Simulation summary

ScNbS4 in P2/m, +2.25% biaxial strain in the (100) plane, other dimensions held; PBEsol; DOS near E_F (about ±0.2 eV): 0.126 states/eV per atom
orthorhombic Br4 Cs1 K1 Pd1 in Pmmm, No. 47; PET-MAD-S 1.6 (machine-learned potential); V/N: 38.3 Å3/atom
trigonal ordered In2Se0.5S0.5 in P3m1, No. 156; rev-vdW-DF2; formation energy per atom: -0.35 eV atom⁻¹
monoclinic P2 Se3 in P2_1/c, No. 14, +1.2% [100] uniaxial strain; PBE+D3(BJ); calculated E_g (direct): 0.917 eV
trigonal C2 Ga1 V1 in P3m1, No. 156, +1.5% [0001] uniaxial strain; SevenNet-l3i5 (machine-learned potential); energy difference ΔE with respect to the unstrained lattice: 0.616 meV per atom; σ_uniaxial (tensile > 0): 1.126 GPa
marcasite-type FeSe2 in Pnnm; PBE+D3(BJ); V/N: 16.1 Å3/atom; vs observed: volume 16.52 Å³/atom (198 K, diffraction)
orthorhombic Cd1 Ni1 Pd2 in Pmm2, No. 25, fixed Pd2NiZn cell; LDA; DOS near E_F (about ±0.2 eV): 0.891 states/eV per atom; average v_F: 2.801 10⁵ m/s; spin polarisation in the vicinity of the Fermi level: -22.53 %; largest single-site spin moment (m_max): 0.197 Bohr magnetons
AuCu2 in P-3m1, -1% uniaxial strain along [0001]; LDA (remark: without LO-TO splitting); maximum zone-center phonon frequency (no LO-TO splitting): 254 cm-1
trigonal Co3 Cu3 Ni4 in P3m1, No. 156, (0001) in-plane biaxial strain of -2%; r2SCAN; magnetization M: 0.79 Bohr magnetons per atom
trigonal C2 Hf1 Si1 in P3m1, No. 156; GW (G0W0@PBE); calculated E_g (direct): 1.622 eV
CdI2-type SnSe2; PBE+D3(BJ); calculated E_g (direct): 0.822 eV; vs observed: smallest direct gap 1.62 eV (CdI2 type (C6), direct transition, optical absorption)
PdTeSe in P3m1, +3% biaxial strain in the (0001) plane; PBE+D3(BJ) (remark: doubtful); average v_F: 5.650 10⁵ m/s
Pb5C4Ge in Imm2; LDA; V/N: 19.1 Å3/atom
monoclinic C1 N3 Nb1 Ta3 in Cm, No. 8; r2SCAN; V/N: 13.3 Å3/atom
orthorhombic ordered W0.5Mo0.5 in Cmmm, No. 65, +2% (010) biaxial strain, out-of-plane dimension fixed; r2SCAN; calculated energy band gap: 0.00 eV
PbSnO3 in P4mm; GW (G0W0@PBE); calculated E_g (direct): 3.265 eV; vs observed: PbSnO3 (Fd-3m): band gap 2.8 eV (powder, UV-vis diffuse reflectance)
tetragonal F1 Fe1 O3 Sr2 in P4/nmm, No. 129, (001) in-plane biaxial strain of -0.5%; r2SCAN; magnetization M: 0.68 Bohr magnetons per atom
cubic Cu1 Ni1 in Pm-3m, No. 221; SevenNet-l3i5 (machine-learned potential); total energy with respect to the P-6m2 structure: 38.27 meV per atom
trigonal Cl6 Pb1 Sn1 Zn1 in P312, No. 149, fixed CdSnPbCl6 cell; HSE03; calculated energy band gap: 2.35 eV
rhombohedral Au1 O2 V1 in R-3m, No. 166; PET-OMAD-S (machine-learned potential); V/N: 13.2 Å3/atom
orthorhombic Cr1 Fe1 Ni2 in Pmmm, No. 47, +1.6% (001) biaxial strain, out-of-plane dimension fixed; PBE; magnetization M: 0.00 Bohr magnetons per atom
Ti3Te4 in C2/m; PBE; V/N: 24.2 Å3/atom
monoclinic Hf1 Pt1 Se4 in P2/m, No. 10; r2SCAN+rVV10; CBM effective mass: 0.33 m0
monoclinic O4 Ti1 V1 in P2_1/m, No. 11, -4.5% (100) biaxial strain, out-of-plane dimension fixed; PBE+U; CBM effective mass: 1.55 m0